{"compound": "Ru5Ir3AgCu", "space_group": "#156", "method": "PBEsol+DMFT", "maximum PM-phase persistent d-shell moment [μ_B]": 0.450, "largest equal-time local magnetic moment of any d shell [μ_B]": 1.607}
{"compound": "FeRh2Sn", "space_group": "I4/mmm", "system": "(100) surface, 8.2 Å film", "method": "LDA", "remark": "doubtful: it includes the strain energy of another functional's geometry", "surface formation energy [J m⁻²]": 2.15}
{"compound": "perovskite SrHfS3", "space_group": "#62", "method": "r2SCAN", "computed largest energy gap near the Fermi level [eV]": 1.811, "computed HOMO-LUMO energy gap ΔE_HL [eV]": 1.811}
{"compound": "PdAgO3", "space_group": "#65", "system": "neutral Pd-on-Ag antisite defect (8-fold site), 30-atom host supercell, chemical potentials taken from the elemental phases", "method": "PBEsol", "E_f [eV]": -0.08}
{"compound": "Au3Al3SeS5", "space_group": "#8", "method": "PBEsol+D3(BJ)", "remark": "doubtful", "directionally averaged hole effective mass (harmonic mean) [m_0]": 0.605}
{"compound": "RuAsP", "space_group": "P2/m", "system": "S substituting for P, 25% S", "method": "optB88-vdW", "computed HOMO-LUMO energy gap ΔE_HL [eV]": 0.000}
{"compound": "MnRe5Cd2Ge4", "space_group": "#65", "method": "HISS", "remark": "not the ground state", "V/N [A^3/atom]": 17.8}
{"compound": "ordered CuGa2PSe0.5S1.5", "space_group": "#5", "method": "PBEsol", "formation energy [eV per atom]": -0.51}
{"compound": "Sc6PtSe2(10-10) slab", "space_group": "#189", "system": "d_slab = 12.9 Å", "method": "HSE06", "D(E) averaged from about 0.2 eV below to about 0.2 eV above E_F [states/eV per atom]": 0.747}
{"compound": "Cs2MgCl4", "space_group": "#139", "method": "LDA", "V/N [A^3/atom]": 28.6, "experiment": "Cs2MgCl4 (Pnma): volume = 34.72 Å³/atom (diffraction)"}
{"compound": "LuScTa2O8", "space_group": "#3", "method": "LDA", "remark": "doubtful: it includes the strain energy of another functional's geometry", "formation energy [eV per atom]": -3.56}
{"compound": "CaRuP", "system": "(100) surface slab, thickness: approx. 12 Å, indexing: ordered cell", "method": "r2SCAN", "D(E) averaged from about 0.2 eV below to about 0.2 eV above E_F [states/eV per atom]": 0.668}